Computed values

Q: What does SevenNet-0 (machine-learned potential) give for rock-salt PbS (at 3 GPa)?
A: The volume is 25.7 Å³ per atom.
Measurements on PbS (Fm-3m) at ambient pressure find a volume of 25.86 Å³/atom (120 K, diffraction).

Q: What does DFT (LDA) give for BaAlGeH (space group P3m1)?
A: The formation enthalpy is -0.64 eV atom⁻¹.

Q: What does DFT-PBEsol give for B1 SrSe?
A: The volume is 29.9 Å³ per atom.
Measurements on SrSe (Fm-3m) find a volume of 30.23 Å³/atom (diffraction).

Task: estimate the WC result for Zr2As2S (space group P-3m1).
Answer: CBM effective mass 0.48 mₑ

Task: estimate the SevenNet-0 (machine-learned potential) result for ZrNbSi2 (space group R-3m) (remark: doubtful: it relaxed to a cell whose proportions differ from the given one's by over 8%; without LO-TO splitting).
Answer: maximum zone-center phonon frequency (no LO-TO splitting) 368 cm-1

Task: estimate the DFT-PBEsol result for HfVCSi (space group P4/mmm) (fixed HfZrCSi cell) (remark: without LO-TO splitting).
Answer: maximum zone-center phonon frequency (no LO-TO splitting) 459 cm-1

Task: estimate the PET-OMAD-S (machine-learned potential) result for wurtzite BP.
Answer: average κ_L at room temperature 431.9 W/m-K, phonon thermal conductivity κ_ph in the plane normal to c at room temperature 456.5 W/m-K, lattice thermal conductivity in the c direction at room temperature 382.6 W/m-K and average lattice thermal conductivity of the isotopically pure crystal at room temperature 469.7 W/m-K
Experimentally, BP (F-43m) has a thermal conductivity of 350 W/(m K) (300 K). Experimentally, BP (zincblende, F-43m) has a thermal conductivity of 4.6 W/(cm K), or 460 W/(m K).

Q: What does DFT-PBEsol give for CuAl (space group P-6m2)?
A: The (ρλ)_ab is 13.16 10⁻¹⁶ Ω m² and the c-axis resistivity scaling figure of merit (ρ_0λ) is 12.53 10⁻¹⁶ Ω m².